With r2SCAN+D3(BJ), we obtain for cinnabar (HgS) in P3221 a harmonic mean of the directional hole effective masses of 1.194 m_0.
With HSE06, we obtain for SrCuSeF in No. 129 a lattice constant a of 4.074 Å, a lattice parameter c of 8.903 Å, a mass density of 5.599 g/cc and a mean nearest-neighbour distance of 2.509 Å. In the lab, it shows a = 4.063, c = 8.842 Å (diffraction).
With mBJ, we obtain for Hf2GeSiO8 in P-4m2 (+1.5% biaxial strain in the (001) plane, other dimensions held) a theoretical direct gap Eg,dir of 4.506 eV.
Calculations on Au2CdSiS3Se in No. 8 with PBEsol yield a wavenumber of the lowest-lying optical phonon at the Brillouin zone centre (negative if imaginary) of 28.29 cm⁻¹, a threshold energy for strong absorption (10 per micrometer) of 2.010 eV, an optical reflectivity at a wavelength of 589 nm of 33.95 %, a refractive index n (λ = 589 nm) of 3.707, a refractive index n (λ = 193 nm) of 2.037 and an extinction coefficient κ (λ = 193 nm) of 1.805.
Calculations on PdInF6 in C2/m with rev-vdW-DF2 yield a cell volume per atom of 14 Å³/atom.
Calculations on Ti2TaVN2 in No. 99 with r2SCAN+rVV10 yield an optical reflectivity at a wavelength of 589 nm of 53.75 %, a refractive index n (λ = 589 nm) of 2.848, an extinction coefficient κ (λ = 589 nm) of 3.134, a refractive index n (λ = 193 nm) of 1.688 and an extinction coefficient κ (λ = 193 nm) of 2.320.
With HSE06, we obtain for Nb6InSn in No. 200 (remark: doubtful: it includes the strain energy of another functional's geometry) an E_form of -0.2 eV per atom.
Calculations on Zr2InN in No. 194 with TM (remark: doubtful: it includes the strain energy of another functional's geometry) yield an E_form of -1.2 eV per atom.
Calculations on Sc6Zn7 in No. 166 with MACE-MPA-0 (machine-learned potential) (remark: without LO-TO splitting) yield an ω_max(Γ) of 201 cm⁻¹.
With optB88-vdW, we obtain for LiNbOsSn in No. 216 a theoretical direct gap Eg,dir of 1.298 eV.
With PBEsol, we obtain for AgPtCuAl5 in No. 99 (+0.75% uniaxial strain along [001]) an electronic DOS in a window of about ±0.2 eV centered on the Fermi energy of 0.293 states/eV per atom, an E_strain of 0.396 meV/atom and a uniaxial stress σ (positive in tension) of 1.053 GPa.
Calculations on Ti6PdSn in No. 147 with HSEsol yield a theoretical electronic band gap of 0.0 eV.
With r2SCAN, we obtain for gadolinium cuprate (Gd2CuO4) in No. 139 a net magnetization of 2.0 μ_B/atom.
Calculations on C3H3IO2 in No. 64 (at 1 GPa) with PBEsol0 yield a theoretical direct gap Eg,dir of 4.191 eV.
With r2SCAN, we obtain for MgCdZnSe3 in No. 186 (at 1.5 GPa) a harmonic mean of the directional hole effective masses of 0.514 m_0 and a median optical transition energy of 6.076 eV.
With r2SCAN+D3(BJ), we obtain for LuCuP2Se6 in No. 163 a harmonic mean of the directional hole effective masses of 1.402 m_0.
With vdW-DF3-opt2, we obtain for Sr3Ca5Ni2S12 in No. 155 (-2.4% biaxial strain in the (11-20) plane) (remark: doubtful: the gap is so narrow that the bands may be inverted) a harmonic mean of the directional hole effective masses of 0.607 m_0.
With PBEsol+SOC, we obtain for CrGeAl2 in No. 139 a net magnetization of 0.0 μ_B/atom.
Calculations on HfPdNiAl in No. 186 with SevenNet-0 (machine-learned potential) yield a θD from the mean sound velocity of 269.3 K.
With optPBE-vdW, we obtain for aluminum niobate (AlNbO4) in No. 18 a harmonic mean of the directional hole effective masses of 1.596 m_0, a polycrystalline shear modulus in the Voigt-Reuss-Hill approximation of 100.4 GPa, a Young's modulus (Voigt–Reuss–Hill average) of 258.2 GPa, a Voigt-Reuss-Hill Poisson ratio ν_VRH of 0.286 and a speed of sound (longitudinal, polycrystalline) of 8.293 km/s.
Calculations on Na2AgTlF6 in R3 (at 5 GPa) with DD-RSH-CAM yield a theoretical direct gap Eg,dir of 5.673 eV.
Calculations on Mg6SnO8 in No. 225 with PBEsol (remark: without LO-TO splitting) yield an ω_max(Γ) of 608 cm⁻¹.
With PBEsol, we obtain for MnNiV2O7 in No. 5 (-3% uniaxial strain along [001]) (remark: not the ground state) a net magnetization of 0.6 μ_B/atom.
With MS-B86bl, we obtain for HfNb3O8 in No. 166 (+2% biaxial strain in the (0001) plane, other dimensions held) an electronic DOS in a window of about ±0.4 eV centered on the Fermi energy of 0.785 states/eV per atom.
Calculations on CoAs2O6 in No. 162 with r2SCAN yield a single-crystal elastic constant C44 of 60.32 GPa, a maximum local spin moment of 2.736 Bohr magnetons, a Voigt-Reuss-Hill Poisson ratio ν_VRH of 0.288, a speed of sound (longitudinal, polycrystalline) of 7.109 km/s, a polycrystalline transverse sound velocity of 3.881 km/s and a θD from the mean sound velocity of 600.5 K. As measured, it has an ordered moment of 2.66 μB (for Co, low-temperature neutron powder diffraction).
With r2SCAN, we obtain for zinc hexafluorotitanate (ZnTiF6) in No. 225 (at 16 GPa) a cell volume per atom of 13 Å³/atom.
With MACE-MPA-0 (machine-learned potential), we obtain for Sc5Ni in No. 194 a polycrystalline shear modulus in the Voigt-Reuss-Hill approximation of 13.57 GPa, a Young's modulus (Voigt–Reuss–Hill average) of 37.16 GPa, a single-crystal elastic constant C11 of 73.13 GPa, a single-crystal elastic constant C12 of 32.98 GPa, a single-crystal elastic constant C13 of 29.45 GPa and a single-crystal elastic constant C33 of 97.70 GPa.
With rev-vdW-DF2, we obtain for Mo2S2SeTe in No. 156 (-2% biaxial strain in the (0001) plane) an average electron effective mass of 0.52 m_0.
With HSE03, we obtain for V3Co in Pm-3n a theoretical electronic band gap of 0.0 eV.
With PET-MAD-S 1.6 (machine-learned potential), we obtain for Na5HF4 in No. 12 a cell volume per atom of 12 Å³/atom.
Calculations on CaRh3Ge2 in No. 191 with PBEsol (remark: doubtful: the k-mesh, or the interpolation on it, may be too coarse) yield an electronic DOS in a window of about ±0.2 eV centered on the Fermi energy of 0.324 states/eV per atom.
Calculations on silica (SiO2) in No. 9 (+1.5% shear strain between [010] and [001]) with HSE06 (remark: doubtful) yield a harmonic mean of the directional hole effective masses of 2.139 m_0.